DFT results

the (010) Au4HfSc surface (C2/m) (t_film = 8.8 Å) was studied in hybrid DFT (HSE06), where its work function φ equals 4.1 eV. the (11-20) InAuNi2Sb surface (P3m1) (t_film = 8.5 Å) was studied in hybrid DFT (HSE06), where its work function φ equals 4.6 eV. the (001) WP4 surface (C2/c) (t_film = 10.9 Å) was studied in r²SCAN+SOC, where its work function φ equals 5.1 eV. the (100) Ti3CN2 surface (P4/nmm) (t_film = 6.0 Å) was studied in hybrid DFT (HSE06), where its work function φ equals 3.3 eV. A (100) surface slab of RhAs (~11 Å thick) was studied in hybrid DFT (HSE06), where its work function φ equals 5.1 eV. Within hybrid DFT (HSE06), the (110) surface of NbFeIrAl (F-43m) (4.3 Å film) is found to have a work function φ of 4.5 eV. Within optPBE-vdW, the (100) IrSi surface (P21/c) (t_film = 8.4 Å) is found to have a work function φ of 5.1 eV. As measured, IrSi (Pnma) has a work function of 5.08 eV (photoemission in UHV). The (010) surface of Ba4Sr2Ca3 (C2/m) (4.7 Å film) was studied in hybrid DFT (HSE06), where its work function φ equals 2.4 eV.